- CaNiPN (P4/nmm): r²SCAN basal-plane resistivity due to electron-phonon scattering at 300 K 21.76 μΩ·cm, e-ph resistivity at 300 K (I ∥ c) 113.3 μΩ·cm, electron-phonon coupling constant λ 0.335, conduction-electron mean free path at 300 K 5.928 nm
- tetragonal Fe2BaPAs (I4mm, no. 107): PET-OMat-S (machine-learned potential) (remark: without LO-TO splitting) highest-frequency Γ mode without LO–TO splitting 396 cm^-1
- Ru2PtAl3 (Cmmm), at 3 GPa: HSE03 (remark: without LO-TO splitting) highest-frequency Γ mode without LO–TO splitting 362 cm^-1
- trigonal ordered Mg0.25Cd0.25Zn0.5S (P3m1, no. 156): WC (remark: doubtful: it includes the strain energy of another functional's geometry) ΔE_f -0.91 eV per atom
- tetragonal PbHgS2 (P-4m2, no. 115), under 0.5 GPa pressure: r²SCAN (remark: without LO-TO splitting) highest-frequency Γ mode without LO–TO splitting 255 cm^-1
- BaSrSn2Se4 (P2/m): r²SCAN ΔE_f -1.33 eV per atom
- cubic AuNb6Ta (Pm-3, no. 200): HSE (remark: doubtful: the average over energy may be far from the value at the Fermi level itself, and can even change the other way) density of states N(E) averaged over approximately E_F ± 0.2 eV 1.085 states/eV per atom
- tetragonal MoGeP (P4/nmm, no. 129): PET-MAD-S 1.6 (machine-learned potential) lowest optical-branch frequency at the BZ center (negative for an imaginary mode) 128.3 cm^-1
- MgZnAsI (R-3m): PET-OMat-S+D3(BJ) (machine-learned potential) elastic stiffness coefficient c44 6.13 GPa, Poisson's ratio (Voigt–Reuss–Hill average) 0.282
- orthorhombic IrV, uniaxial [010] strain of -2.4%: SG4 cell volume per atom 13.3 Å^3/atom; vs lab value: unstrained IrV (Cmmm): volume 13.67 Å³/atom (diffraction)
- Nb2CSi (Pmn21): GGA-PBEsol ΔE_f -0.45 eV per atom
- Hf3Zr2TiAu3Cu3 (Cmm2): r²SCAN density of states N(E) averaged over approximately E_F ± 0.4 eV 0.512 states/eV per atom, highest Γ-point phonon frequency of the simulation cell 235.2 cm^-1, ΔE_mix vs. P4mm HfTiAuCu and P4mm HfZrAuCu 8.894 meV atom⁻¹
- cubic ZrZn6O8 (Fm-3m, no. 225): vdW-DF2 bulk modulus K 116 GPa
- ScGe2SbSe4S (Cm): PET-OMat-S (machine-learned potential) ΔE_f -0.62 eV per atom
- tetragonal NiCoScB2 (I-4m2, no. 119): HSE cell volume per atom 10.0 Å^3/atom
- Ba2SrPbSe4 (P2/m), +0.75% biaxial strain in the (001) plane: MS2 computed minimum vertical band gap 2.427 eV
- tetragonal VBa2O4 (I4/mmm, no. 139), under biaxial strain of +1% in the (100) plane: PBEsol+SOC density of states N(E) averaged over approximately E_F ± 0.2 eV 0.558 states/eV per atom, max. atomic spin moment m_s 0.705 μB, magnitude of the largest atomic orbital magnetic moment 0.043 μB
- cubic SrSiF6 (Fm-3m, no. 225): HSE computed minimum vertical band gap 9.355 eV
- In3Al2N4As (R3m): r²SCAN lowest optical-branch frequency at the BZ center (negative for an imaginary mode) 46.32 cm^-1
- triclinic Au2SrSiSSe3 (P1, no. 1): GW (G₀W₀@r²SCAN) computed minimum vertical band gap 2.667 eV
- Hf3TiBi2P2 (P3m1): r²SCAN lowest optical-branch frequency at the BZ center (negative for an imaginary mode) 68.38 cm^-1
- triclinic AlTlHgSeTe3 (P1, no. 1): HSE cell volume per atom 33.0 Å^3/atom
- tetragonal BaFCl (P4/nmm, no. 129): PET-OMat-S (machine-learned potential) cell volume per atom 24.3 Å^3/atom; vs lab value: volume 23.56 Å³/atom (diffraction)
- CsCl-type CdO: WC ΔE_f -0.67 eV per atom; vs lab value: CdO (monteponite, Fm-3m): formation enthalpy -258.35 kJ/mol, or -1.3388 eV/atom
- trigonal ScNaSSe (P3m1, no. 156): GGA-PBEsol electron effective mass m* 1.18 m0
- rhombohedral ordered Cd0.5Zn0.5Se0.5Te0.5 (R3m, no. 160), +1.6% biaxial strain in (10-10), no Poisson relaxation: Stillinger-Weber (force field) energy relative to the unstrained structure 5.655 meV atom⁻¹, average of the two in-plane principal stresses (tension taken as positive) 1.974 GPa
- rhombohedral Mo2VN3 (R32, no. 155): LDA ΔE_f -1.29 eV per atom
- hexagonal GaAs (P63/mmc, no. 194): WC density of states N(E) averaged over approximately E_F ± 0.2 eV 0.433 states/eV per atom, average band velocity magnitude at E_F 8.077 10⁵ m/s
- tetragonal AuAgBeGeO4 (I-4, no. 82): vdW-DF3-opt2 density of states N(E) averaged over approximately E_F ± 0.4 eV 0.340 states/eV per atom
- orthorhombic Sn3CoHf2 (Cmmm, no. 65): PBEsol+DMFT highest long-lived on-site d-electron moment in the paramagnetic (PM) phase 0.515 μB, highest instantaneous on-site magnetic moment of the d electrons 1.511 μB, mass enhancement m*/m 1.365
- orthorhombic Zn6Cu2Ag2LuLa (Imm2, no. 44): r²SCAN (remark: without LO-TO splitting) highest-frequency Γ mode without LO–TO splitting 234 cm^-1
- Y3SbTe2 (Immm): r²SCAN+D3(BJ) cell volume per atom 29.0 Å^3/atom